Computed values

Crystal  Symmetry  Functional  Result  experiment
BaSr2Sb2  P-3m1  GW (G0W0 from r2SCAN)  theoretical band gap 1.20 eV  -
ordered ZnS0.4Se0.6  I-4m2  HISS  theoretical smallest direct gap 3.174 eV  ZnS0.4Se0.6 (alloy, F-43m): band gap = 2.83 eV (film, optical transmittance)